Computed values

## ZnBeS2, slab model of the (010) surface, slab thickness ca. 7 Å, Miller indices {110} referred to the underlying cubic lattice
PBEsol results
lattice constant a: 6.274 Å
lattice constant b: 11.91 Å
mean distance to the nearest neighbour: 2.106 Å
height between the outermost atoms: 5.845 Å

## Al3RhRu2(10-10) slab in P-3m1, slab thickness = 14.6 Å
HSE12s results
remark: doubtful: it includes the strain energy of another functional's geometry
surface energy: 2.98 J/m²

## Zn3Be2SSe4(100) slab in I-4m2, slab thickness = 3.8 Å
SevenNet-l3i5 (machine-learned potential) results
surface energy: 0.28 J/m²

## tusionite (MnB2SnO6), Ga-on-B substitution (Ga_B), 1 in every 8 substituted
WC results
net spin moment of the cell: 20 μB
largest spin moment on one atom: 4.613 μB

## Ga5IrHf in P4/mmm, Ge-on-Ga substitution (Ge_Ga) (12-fold site), dopant: Ge, 5%
rVV10 results
density of states within about 0.4 eV of the Fermi level: 0.369 states/eV per atom

## MgHg4SeTe4 in Imm2, (010) surface, 9.1 Å film
HSE06 results
remark: doubtful: the cells may differ in a second way, such as a distortion that only some of them made, so their differences needn't come from the stated change
calculated smallest direct gap: 1.280 eV

## Ga2AlAs2Sb in Imm2
PBEsol results
bulk modulus: 63 GPa

## ZnHgCd4Te6 in R3, neutral Te-on-Cd antisite defect (Te_Cd) (site 1 of 2), 24-atom cell, μi = μi(pure element)
LDA results
remark: doubtful: it includes the strain energy of another functional's geometry
formation energy: 2.01 eV

## Al2GaN3(10-10) slab in P31m, slab thickness = 4.7 Å
HSE06 results
calculated smallest direct gap: 2.911 eV
experimental value: Al2GaN3 (alloy, P63mc): band gap 4.87 eV (film, optical transmittance and reflectance)

## MoNb4Ge3(101) slab in I4/mcm, slab thickness = 11.3 Å
r²SCAN results
density of states within about 0.2 eV of the Fermi level: 0.492 states/eV per atom

## NiIrV6 in Pm-3, Fe-on-Ir substitution (Fe_Ir), 1 in every 4 substituted
HSE06 results
substitution energy: 2.90 eV

## WTa2ZrC4 in I-4m2
rSCAN results
density of states within about 0.4 eV of the Fermi level: 0.349 states/eV per atom